Within DFT-r2SCAN, Bi2TeO6 in P2_1/c (at 300 K) is found to have a lattice thermal conductivity of 2.9 W/(m K), an isotopically pure lattice thermal conductivity of 3.0 W/(m K), a lattice thermal conductivity in 100 nm grains of 2.2 W/(m K), a lattice thermal diffusivity of 1.5 mm²/s, an isochoric heat capacity of 1.98 MJ/(m³ K) and a heat capacity weighted anharmonic linewidth percent of frequency of 2.2.
Within r2SCAN+U, TiFeBi2O6 in P1 (at 300 K) is found to have a lattice thermal conductivity (a) of 2.5 W/(m K), a lattice thermal conductivity (b) of 2.3 W/(m K) and a lattice thermal conductivity (c) of 2.2 W/(m K).
LiBeP in P4/nmm (at 300 K) was studied in DFT-r2SCAN, where its lattice thermal conductivity equals 8.9 W/(m K), its isotopically pure lattice thermal conductivity equals 9.1 W/(m K), its lattice thermal conductivity in 100 nm grains equals 7.1 W/(m K), its lattice thermal diffusivity equals 3.5 mm²/s, its isochoric heat capacity equals 2.55 MJ/(m³ K) and its heat capacity weighted anharmonic linewidth percent of frequency equals 2.0.
C49 HfSi2 in Cmcm (at 600 K) was studied in DFT-r2SCAN (remark: metallic, and in good metals electrons carry most of the heat; by r2SCAN, their part is 44 W/(m K) at 300 K; the lattice part leaves out scattering by electrons, so may be too high), where its lattice thermal conductivity equals 9.8 W/(m K), its isotopically pure lattice thermal conductivity equals 9.9 W/(m K), its lattice thermal conductivity in 100 nm grains equals 6.6 W/(m K), its lattice thermal diffusivity equals 3.9 mm²/s, its isochoric heat capacity equals 2.47 MJ/(m³ K) and its heat capacity weighted anharmonic linewidth percent of frequency equals 2.1.
Within r2SCAN+U, Y2CoTiO6 in P21/c (at 300 K) is found to have a lattice thermal conductivity (a) of 4.9 W/(m K), a lattice thermal conductivity (b) of 4.8 W/(m K) and a lattice thermal conductivity (c) of 4.4 W/(m K).
Within r2SCAN+rVV10, LuTlSe2 in R-3m (at 300 K) is found to have a lattice thermal conductivity of 1.6 W/(m K), an isotopically pure lattice thermal conductivity of 1.6 W/(m K), a lattice thermal conductivity in 100 nm grains of 1.2 W/(m K), a lattice thermal diffusivity of 1.1 mm²/s, an isochoric heat capacity of 1.47 MJ/(m³ K) and a heat capacity weighted anharmonic linewidth percent of frequency of 2.6.
GaScSr2O5 in Ima2 (at 300 K) was studied in DFT-r2SCAN, where its lattice thermal conductivity equals 3.1 W/(m K), its isotopically pure lattice thermal conductivity equals 3.1 W/(m K), its lattice thermal conductivity in 100 nm grains equals 2.4 W/(m K), its lattice thermal diffusivity equals 1.3 mm²/s, its isochoric heat capacity equals 2.37 MJ/(m³ K) and its heat capacity weighted anharmonic linewidth percent of frequency equals 3.3.
Within DFT-r2SCAN, RhHoSr3O6 in R-3c (at 300 K) is found to have a lattice thermal conductivity of 5.4 W/(m K), an isotopically pure lattice thermal conductivity of 5.5 W/(m K), a lattice thermal conductivity in 100 nm grains of 3.8 W/(m K), a lattice thermal diffusivity of 2.2 mm²/s, an isochoric heat capacity of 2.44 MJ/(m³ K) and a heat capacity weighted anharmonic linewidth percent of frequency of 1.7.
Ba2GeO4 in P2_1/c (at 300 K) was studied in DFT-r2SCAN, where its lattice thermal conductivity (a) equals 0.85 W/(m K), its lattice thermal conductivity (b) equals 1.3 W/(m K) and its lattice thermal conductivity (c) equals 0.84 W/(m K).
YLa3O6 in R-3 (at 600 K) was studied in DFT-r2SCAN, where its lattice thermal conductivity (a) equals 3.9 W/(m K), its lattice thermal conductivity (b) equals 3.9 W/(m K) and its lattice thermal conductivity (c) equals 3.3 W/(m K).
Within DFT-r2SCAN, Ba3P14 in P2_1/c (at 300 K) is found to have a lattice thermal conductivity of 0.71 W/(m K), an isotopically pure lattice thermal conductivity of 0.71 W/(m K), a lattice thermal conductivity in 100 nm grains of 0.60 W/(m K), a lattice thermal diffusivity of 0.51 mm²/s, an isochoric heat capacity of 1.39 MJ/(m³ K) and a heat capacity weighted anharmonic linewidth percent of frequency of 2.5.
As measured, CuMgP (Pnma) has a thermal conductivity of 2.5 W/(m K) (polycrystal, 340 K, less the electrons' part, total conductivity less Wiedemann-Franz part). CuMgP in Pnma (at 300 K) was studied in DFT-r2SCAN, where its lattice thermal conductivity (a) equals 2.4 W/(m K), its lattice thermal conductivity (b) equals 2.6 W/(m K) and its lattice thermal conductivity (c) equals 2.4 W/(m K).